{"formula": "Sb2P4O15", "sg": "No. 147", "xc": "r2SCAN+rVV10", "volume [Å³ per atom]": 12.6}
{"formula": "TiVO4(OH)", "sg": "Cc", "xc": "r2SCAN+U+rVV10", "volume [Å³ per atom]": 12.2}
{"formula": "Pd3Ti", "sg": "No. 194", "expt.": "Pd3Ti (Pm-3m): volume = 13.94 Å³/atom (diffraction)", "xc": "r2SCAN", "volume [Å³ per atom]": 14.8}
{"formula": "Pt2PdNi", "sg": "No. 123", "xc": "r2SCAN", "volume [Å³ per atom]": 14.1}
{"formula": "BeLaB5", "sg": "No. 99", "xc": "r2SCAN", "volume [Å³ per atom]": 11.1}
{"formula": "ErPr3O6", "sg": "No. 148", "xc": "r2SCAN", "volume [Å³ per atom]": 16.9}
{"formula": "IrRu7La3BaB8", "sg": "No. 2", "xc": "r2SCAN", "volume [Å³ per atom]": 15.4}
{"formula": "Ho2Te4O11", "sg": "No. 15", "expt.": "volume = 14.39 Å³/atom (diffraction)", "xc": "r2SCAN", "volume [Å³ per atom]": 14.4}
{"formula": "GdWO4Cl", "sg": "C2/m", "xc": "r2SCAN", "volume [Å³ per atom]": 17.9}
{"formula": "Pt3LaSe4", "sg": "No. 223", "xc": "LDA", "volume [Å³ per atom]": 20.8}
{"formula": "Sn2O3", "sg": "No. 148", "xc": "HSE06", "volume [Å³ per atom]": 18.9}
{"formula": "WRb2O4", "sg": "No. 139", "expt.": "WRb2O4 (C2/m): volume = 20.38 Å³/atom (diffraction)", "xc": "r2SCAN", "volume [Å³ per atom]": 16.0}